First-principles data

According to WC, InAl2P3 in I-4m2 (+1% uniaxial strain along [001]) has a calculated direct gap E_g,dir of 1.695 eV.
According to GGA-PBEsol, Mg2Y3Sc in P4/mmm, No. 123 (+3% uniaxial strain parallel to [100]) has an electronic density of states near the Fermi level (within about 0.2 eV) of 1.498 states/eV per atom, a strain energy per atom of 2.124 meV per atom and a uniaxial stress σ (positive in tension) of 0.802 GPa.
At the GGA-PBEsol level, Ca4Pd in Pm-3m, No. 221 shows a cell volume per atom of 35.4 Å3/atom.
In experiments on PdCu3 (P4/mmm), the volume is 12.50 Å³/atom (diffraction). At the PET-MAD-S 1.6 (machine-learned potential) level, PdCu3 in I4/mmm shows a cell volume per atom of 12.4 Å3/atom.